With PBE, we obtain for O3-CrNaO2 a density of 4.28 g/cm³, an energy above competing phases of -90 meV/atom and a cohesive energy of 4.77 eV/atom.

Calculations on MnRhP in Pnma with PBE yield a net moment of 1.02 μB per atom. Measurements on MnRhP (Fe2P type, P-62m) find a saturation moment per atom of 1 μB.

Calculations on PtSiU in Pnma (NSP calculation) with r²SCAN yield an energy of formation of -0.65 eV per atom.

Calculations on Ag2Te in Cmcm with PBE yield a calculated least direct gap of 0.34 eV.

With r²SCAN, we obtain for CoScTe in P63mc a calculated least direct gap of 0.49 eV.

With r²SCAN, we obtain for C2PdY in Amm2 (NSP calculation) an energy of formation of -0.26 eV per atom.

Calculations on CoPd2Ti in P4/mmm (NSP calculation) with r²SCAN yield an energy of formation of -0.35 eV per atom.

With PBEsol, we obtain for NpCoGa5 in P4/mmm a largest atomic moment of 3.32 μB, a magnetisation of 0.00 T, a size of the spin polarisation at Fermi level of 0.0 % and a lead of parallel spins over the best other order of -260 meV per magnetic atom.

With r²SCAN, we obtain for tavorite-type Fe(SO4)(OH) in C2/c an energy of formation of -1.45 eV per atom.

Calculations on orthorhombic BiCrO3 with r²SCAN yield a volume of 11.6 Å³ per atom. Measurements on BiCrO3 (C2/c) find a volume of 11.77 Å³/atom (50 K, diffraction).

Calculations on I3Mo in R-3 with r2SCAN+rVV10 yield a density of 5.55 g/cm³, an energy above competing phases of 7 meV/atom and a cohesive energy of 2.96 eV/atom.

With r2SCAN+rVV10, we obtain for Br5Cl3Pb4 in Pm an energy of formation of -1.22 eV per atom.